Ge2Si2C (Cm) by vdW-DF3-opt1 (remark: doubtful: it includes the strain energy of another functional's geometry) -> ΔEf 0.27 eV atom⁻¹
NbTiSi (P-62m), (10-10) surface, 11.7 Å thin film by r2SCAN+D3(BJ) -> γ_surf 3.06 J/m^2
Sr2SnO4 (Cmce, #64), Re incorporated on the Sn sublattice, on 1 of 4 sublattice sites by optPBE-vdW (remark: doubtful) -> computed largest gap near EF 2.234 eV [expt.: undoped Sr2SnO4 (Cmce): optical gap = 4.6 eV (roughly, at an unstated temperature, by optical absorption)]
Ti2NiFeO6 (R3) by PBEsol+DMFT -> largest long-lived d-shell local moment in the paramagnetic state 3.805 μB, largest instantaneous d-shell magnetic moment 3.834 μB